BeCO₃ [Pma2] (share: 42) was studied in HSE06 with 42% exact exchange, where its band gap by HSE06 with 42% exact exchange equals 9.19 eV. Cs2BiCrS4 [R-3m] was studied in r2SCAN+rVV10, where its density equals 5.18 g/cm³ and its cohesive energy equals 3.54 eV/atom. As measured, YPO4 (I41/amd) has a volume of 11.87 Å³/atom (diffraction). xenotime YPO₄ was studied in LDA, where its volume equals 11.5 Å³ per atom. CaAu [Cmcm] was studied in r²SCAN, where its bulk modulus equals 53 GPa.